## Pt-Fe-Co compound PtFeCo6 in No. 65
r2SCAN results
electronic density of states near the Fermi level (within about 0.2 eV): 0.770 states/eV per atom
spin polarization ratio near the Fermi energy: -66.50 %
arithmetic mean of the Voigt and Reuss shear moduli: 81.02 GPa
VRH Young's modulus: 214.9 GPa
highest spin moment of any atom: 3.087 μ_B
Hill-averaged Poisson ratio: 0.326

## MgSnO2 in Imma, on the lattice of CdSnO2
HSEsol results
calculated minimum vertical band gap: 2.692 eV

## Mn-Ni compound MnNi7 in No. 65
PET-OMat-S (machine-learned potential) results
arithmetic mean of the Voigt and Reuss shear moduli: 88.84 GPa
VRH Young's modulus: 228.1 GPa
Hill-averaged Poisson ratio: 0.284
longitudinal acoustic velocity (polycrystalline average): 5.791 km s⁻¹
aggregate shear-wave velocity VS: 3.182 km s⁻¹
ΘD (elastic): 474.6 K

## V-Rh-Co-Pt compound VRhCoPt in No. 47
RPA@PBEsol results
remark: doubtful: it includes the strain energy of another functional's geometry
formation energy per atom: -0.4 eV/atom

## ZnSb2O6 in C2/m, at 20 GPa
r2SCAN results
calculated band-gap energy: 1.4 eV
lab value: ZnSb2O6 (P42/mnm) at ambient pressure: band gap = 3.31 eV (single crystal, 295 K, UV-vis absorption edge)

## cobalt gallium germanide (CoGaGe) in No. 129
PBEsol results
lattice parameter a: 3.920 Å
cell length c: 5.455 Å
density: 7.975 g cm⁻³
average distance from each atom to its closest neighbor: 2.449 Å
distance from germanium to the closest atom in its first coordination shell: 2.434 Å
maximum first-shell bond length around germanium: 2.978 Å

## Nb-W-Sn compound Nb2W3Sn in No. 65
PET-OMat-S (machine-learned potential) results
remark: without LO-TO splitting
highest phonon wavenumber at q = 0 (without LO–TO splitting): 227 1/cm

## Hf-Ti-Ru compound HfTiRu3 in No. 99
PBEsol results
formation energy per atom: -0.2 eV/atom

## AlGaNAs in Pmm2
LDA results
electronic density of states near the Fermi level (within about 0.4 eV): 0.140 states/eV per atom

## Sc2TaPO8 in No. 65, pressure: 6 GPa
PBEsol results
V/N: 10 Å³ per atom

## D88 Mn5Ge3, (0001) biaxial strain, ε = +2.4%
CHGNet 0.3.0 (machine-learned potential) results
V/N: 14 Å³ per atom

## ordered Hf0.8Zr0.2Mn in No. 123, ferromagnetic (100) planes stacked antiferromagnetically
PBEsol results
V/N: 15 Å³ per atom

## hexagonal zinc telluride in No. 186
TASK results
calculated band-gap energy: 2.6 eV
lab value: ZnTe (P63mc): band gap = 2.3 eV (nanostructure, micro-photoluminescence of single nanowires at room temperature)

## Nb2Sn3SSe9 in No. 156, +4.5% biaxial strain parallel to (0001), zero out-of-plane strain
LDA results
calculated band-gap energy: 0.0 eV

## scandium aluminum indium fluoride (Sc3AlIn2F14) in No. 44
PBEsol results
formation energy per atom: -3.3 eV/atom

## yttrium manganese carbide (YMnC) in No. 131
r2SCAN results
remark: not the ground state
bulk elastic modulus: 111 GPa

## La-Ga compound La5Ga4 in No. 12
r2SCAN results
electronic density of states near the Fermi level (within about 0.2 eV): 0.771 states/eV per atom

## lanthanum disilicide in No. 141, using the CmSi2 lattice constants
HISS results
electronic density of states near the Fermi level (within about 0.2 eV): 0.407 states/eV per atom

## scandium iridium iron boride (ScIrFeB2) in No. 119
LDA results
remark: doubtful
formation energy per atom: -0.7 eV/atom

## cubic perovskite lanthanum aluminum oxide
PBE0@PBE results
calculated minimum vertical band gap: 6.028 eV
lab value: LaAlO3 (R-3c): band gap = 5.6 eV (single crystal, optical measurement)

## Cd3HgSSe3 in Pm
PET-OMAD-S (machine-learned potential) results
lowest ω_opt(Γ) (< 0 if imaginary): 21.28 1/cm

## Y2TeS in R-3m
r2SCAN results
bulk elastic modulus: 78 GPa

## MgAu5Zn2 in I4/mmm
HSE06 results
remark: doubtful: it includes the strain energy of another functional's geometry
formation energy per atom: -0.3 eV/atom

## bismuth(III) telluride in No. 43
PBEsol results
V/N: 34 Å³ per atom
lab value: Bi2Te3 (R-3m): volume = 33.95 Å³/atom (diffraction)